DFT results

chalcopyrite magnesium silicon phosphide, Mo_Mg defect, 25% Mo by HSE06 → theoretical energy gap between occupied and unoccupied states 0.623 eV
Au2 Ca5 (C2/c) by r2SCAN → electronic DOS in a window of about ±0.4 eV centered on the Fermi energy 0.776 states/eV per atom
(100) Ba1 Mg2 O3 surface (Immm), 3.5 Å film by PBEsol → electron affinity 1.87 eV
Mg1 P2 (Pna2₁), neutral V_P defect (site 2 of 2), 48-atom cell by r2SCAN → total spin magnetic moment of the cell 1 μ_B, maximum site-projected spin moment 0.217 μ_B
LaScAgGa (F-43m), (110) surface, 10.1 Å film by r2SCAN → theoretical band gap Eg 0.00 eV
As2 Mg1 Zr2 (P4/mbm) by HSE03 → electronic DOS in a window of about ±0.2 eV centered on the Fermi energy 0.256 states/eV per atom
(101) Ge3 Nb1 Ti4 surface (I4/mcm), 11.3 Å film by PBEsol → surface energy per unit area 1.99 J/m^2
(110) Ga1 Mn1 Ni1 Ru1 surface (F-43m), 8.3 Å film by mBEEF → net magnetic moment μ 1.08 μB/atom
(10-10) Cl6 Sr1 Th1 surface (R-3), 9.8 Å film by PBEsol → theoretical smallest direct gap 2.577 eV
Pt1 Se4 Zr1 (C2/m), isolated sheet, 1 layer by PET-MAD-S 1.6+D3(BJ) (machine-learned potential) → cleavage energy 0.36 J/m^2
(110) Ge1 Si5 W3 surface (I4mm), 9.1 Å film by HSE06 → theoretical band gap Eg 0.00 eV
Ge1 Nb4 Se8 (C2/m) by PET-OMat-S (machine-learned potential) (remark: doubtful: it includes the strain energy of another functional's geometry) → formation energy -0.76 eV per atom
(010) ordered PbS₀.₂₅Se₀.₂₅Te₀.₅ surface (C2/m), 6.6 Å film by HSE06 → electron affinity 4.24 eV
CdSe, (10-10) film, about 11 Å thick, with Te for the outermost Se by PBEsol → average nearest-neighbour interatomic distance 2.642 Å, thickness between the outermost atoms 9.848 Å, distance from a substituted site to the nearest host atom in the film 2.691 Å
(110) Al1 Ni1 Sc2 surface (P4/mmm), 11.3 Å film by r2SCAN → electronic DOS in a window of about ±0.2 eV centered on the Fermi energy 0.757 states/eV per atom
RbTlI2 (R-3m), (10-10) surface, 7.2 Å film by PBEsol → valence band maximum below the vacuum level 4.42 eV
Al4 In1 Li1 S4 Se4 (P-42m) by SCAN+rVV10 (remark: doubtful: it includes the strain energy of another functional's geometry) → ΔE_mix vs. P-42m LiIn₅S₄Se₄ and P-42m LiAl₅S₄Se₄ -10.56 meV atom⁻¹
potassium hexafluoropalladate(IV) (P-3m1), Ag_Pd defect, 1 in 6 by HSE06 → theoretical max. energy gap near EF 1.481 eV, theoretical energy gap between occupied and unoccupied states 1.456 eV, total spin magnetic moment of the cell 1 μ_B, maximum site-projected spin moment 0.371 μ_B
(100) Cu2 V1 surface (I4/mmm), 8.8 Å film by PBEsol → electronic DOS in a window of about ±0.2 eV centered on the Fermi energy 0.829 states/eV per atom, spin polarisation in the vicinity of the Fermi level -12.71 %, maximum site-projected spin moment 0.838 μ_B
Ca3 N4 O8 Ta4 Zn1 (P-42m) by HSE06 (remark: doubtful: the cell and its end members may not have kept one structure) → ΔE_mix vs. I4/mcm CaTaNO₂ and I4/mcm ZnTaNO₂ 4.174 meV atom⁻¹
(010) ordered Ga₁.₅Al₀.₅Se₀.₅Te₂.₅ surface (Cm), 6.2 Å film by HISS → valence band maximum below the vacuum level 6.03 eV
(11-20) Al2 As2 In1 N1 surface (P3m1), 7.7 Å film by r2SCAN+rVV10 → surface energy per unit area 0.86 J/m^2
NbMo3 (P4/mmm), Ti substituting for Nb, 1 in 8 by HSE06 → ΔE_sub -0.02 eV
β-Li3TaO4 (C2/c), Ni substituting for Li (site 1 of 3), 1 in 12 by HISS → theoretical max. energy gap near EF 3.608 eV, theoretical energy gap between occupied and unoccupied states 3.608 eV, total spin magnetic moment of the cell 1 μ_B, maximum site-projected spin moment 0.953 μ_B; vs experimental value: undoped Li3TaO4 (C2/c): smallest direct gap 4.85 eV (diffuse reflectance)